Simulation summary

Formula  Space group  Theory  K_0 [GPa]  measured
CaSnO3  Pnma  PET-OMAD, Reuss's bound at 300 K, on a structure that the potential relaxed and DFT didn't  145  bulk modulus 163 GPa
ZrGeO4  I41/a  vdW-DF-cx  222  bulk modulus 238 GPa (high-pressure angle-dispersive powder X-ray diffraction)
titanium indium carbide Ti₂InC  No. 194  vdW-DF3-opt2  136  bulk modulus 148 GPa (211 MAX phase, hexagonal, powder, 300 K, high-pressure synchrotron XRD in DAC)
magnetite (Fe3O4)  Fd-3m  BEEF-vdW  162  bulk modulus 187 GPa (spinel, 298 K, isothermal, second-order Birch-Murnaghan fit, high-pressure X-ray diffraction)
CrLiGe₂O₆  No. 14  MS2  108  -
Be₄Si₂O₉H₂  No. 36  MS2  74  bulk modulus 70 GPa (bertrandite, single crystal, isothermal, static compression)
K₂CdC₄N₄  No. 227  optB86b-vdW  17  -
cubic TiSrO₃  No. 221  vdW-DF2  160  bulk modulus 176 GPa (tausonite, powder, isothermal, static compression)
rock-salt LaTe  Fm-3m  revPBE+D3  62  bulk modulus 60.6 GPa
rock-salt RbI  -  PBEsol, Reuss's bound at 300 K, on the crystal relaxed again in that  9  bulk modulus 10.6 GPa (300 K)
silver gold telluride AgAuTe₄  No. 13  r2SCAN+D3, Reuss's bound, as under hydrostatic pressure  34  bulk modulus 41.1 GPa (low-pressure monoclinic P2/c, single crystal, 300 K, high-pressure XRD)
Ca₄LaO₁₀B₃  No. 8  optB88-vdW  100  -
C54 TiSi2  Fddd  rVV10  136  bulk modulus 148.9 GPa (single crystal, Hill average of Nakamura's measured elastic constants)
Gd3Ga5O12  Ia-3d  r2SCAN  174  bulk modulus 173.02 GPa (garnet, single crystal, 293 K, Hill average of single-crystal constants, adiabatic, ultrasonic pulse)
α-BiB₃O₆  -  SCAN  53  bulk modulus 38 GPa (high-pressure powder XRD)
Ru  -  optB88-vdW  313  bulk modulus 320.8 GPa (hcp)
manganese boride MnB₄  No. 14  optB86b-vdW  274  bulk modulus 254 GPa (monoclinic, Peierls-distorted, synchrotron powder X-ray diffraction in diamond anvil cell)
1T-TiSe2  P-3m1  r2SCAN, Reuss's bound, as under hydrostatic pressure  19  -
B32 InLi  -  r2SCAN  40  bulk modulus 39 GPa (NaTl type)
γ'-MoC  No. 194  optB86b-vdW  344  -
γ-CuI  -  optB88-vdW  41  bulk modulus 36.6 GPa (powder, high-pressure neutron diffraction)
ZrB12  Fm-3m  HSE06+D3  255  bulk modulus 234 GPa (from elastic constants measured at low temperature)
skutterudite IrAs₃  -  PBE0  153  bulk modulus 150 GPa (skutterudite)
lithium fluoride LiF  -  r2SCAN0  82  bulk modulus 64.3 GPa (B1 (rock salt), ultrasonic measurement)